Formula  Space group  Case  experiment  Method  Remark  Calculated band gap [eV]
wurtzite CdS  -  (10-10) slab, slab thickness = 10.9 Å  bulk CdS (greenockite, P63mc): band gap = 2.4 eV  HSE06@PBE  -  2.29
PtNiSi2  Pmc21  (010) surface, 5.7 Å film  -  DFT (PBE)  -  0.00
titanium telluride (TiTe2)  R3m, #160  2D slab, 2 layers thick  bulk TiTe2 (P-3m1): band gap = 0 eV (metallic, no gap)  rev-vdW-DF2  doubtful: the gap is so narrow that the bands may be crossed or inverted  0.10
cobalt nickel silicide (CoNiSi4)  R-3m, #166  (11-20) slab, slab thickness = 9.4 Å  -  WC  -  0.00
CoPd  R-3m  (10-10) surface, 6.1 Å film  bulk Pd0.5Co0.5 (alloy): band gap = 0 eV (metallic, no gap)  DFT (PBE)  -  0.00
potassium sodium telluride (KNaTe)  Pnma, #62  (001) slab, slab thickness = 13.9 Å  -  DFT (PBEsol)  -  1.87
Ca3Ag3AsP2  P-6, #174  -  -  r2SCAN meta-GGA  -  0.00
zinc tin oxide (ZnSnO3)  C2/m, #12  (100) slab, slab thickness = 19.0 Å  bulk ZnSnO3 (R-3): optical gap = 3.7 eV (at an unstated temperature, by optical absorption)  DFT (PBE)  -  0.58
In2Ga2As2SbP  Pm, #6  -  -  PBEsol0  -  0.43
ruthenium nickel germanide (RuNiGe2)  Pmn21, #31  (100) slab, slab thickness = 4.7 Å  -  DFT-LDA  -  0.00
BaPbSr2Sn4O12  P4/mmm, #123  -  -  DFT (PBEsol)  -  1.18
BAl3P4  Cc  -  -  PBE0  -  2.57
AlBN2  -  2D slab  -  HSE06 hybrid DFT  -  4.53
MgMnMo2N4  P-3m1  -  -  r2SCAN meta-GGA  -  0.00
InBiPCl  R3m, #160  2D slab, 3 layers thick  -  DFT-LDA  -  0.00
indium sulfide (InS)  -  2D slab  -  HSEsol  -  2.87
lithium vanadium bismuth oxide (Li2VBiO6)  R3, #146  -  -  GW (G₀W₀@PBE)  -  2.24
chalcopyrite CuGaS2  I-42d  (110) surface, 5.7 Å film  bulk CuGaS2 (chalcopyrite, I-42d): band gap = 2.4 eV (direct)  DFT (PBE)  -  1.04
Sc2Ge2SeS4  P3m1, #156  -  -  DFT-LDA  -  0.80
γ-InSe  R3m, #160  -  band gap = 1.29 eV (γ)  PBE+D3(BJ)  -  0.29
BiSb3SSe5  Cm  -  -  r2SCAN+D3(BJ)  -  0.57
ordered Ta0.5Nb0.5P  Cm, #8  -  -  r2SCANh  -  0.00
GeBiSbTe4  R3m  -  GeBiSbTe4 (trigonal, R-3m): band gap = 0.2 eV  HSE06 hybrid DFT  -  0.64
Tl2As2TiS6  P-3, #147  (10-10) slab, slab thickness = 5.7 Å  -  DFT (PBE)  -  0.95
alpha-Cr  -  (111) slab, slab thickness = 5.7 Å  bulk Cr (Im-3m): band gap = 0 eV (a metal, no gap)  r2SCAN+rVV10  doubtful  0.00
Sn2CSi5  Cm  -  -  HSE06 hybrid DFT  doubtful: the step to a band edge, which was taken from another method's bands, may not hold here  0.00
Ti  -  (10-10) thin film, approximately 13 Å thick, with Al on the outermost Ti sites  -  DFT (PBE)  -  0.00
zirconium tin sulfide (ZrSn3S8)  P2/m, #10  2D slab, 2 layers thick  -  PBE+D3(BJ)  -  0.75
cobalt silver arsenide (CoAgAs4)  P21/c, #14  (010) slab, slab thickness = 6.0 Å  -  DFT (PBE)  -  0.00
ordered MoSe1.5Te0.5  Pmc21, #26  2D slab, 2 layers thick  MoSe1.5Te0.5 (alloy, P63/mmc): optical gap = 1.42 eV (1 layer, photoluminescence peak)  HSE06@PBE  -  1.40
ordered W0.6Mo0.4Si2  Fmmm, #69  (001) slab, slab thickness = 11.3 Å  -  WC  -  0.00
orthorhombic CrAs  -  -  band gap = 0 eV (MnP type, a metal, no gap)  DFT (PBEsol)  -  0.00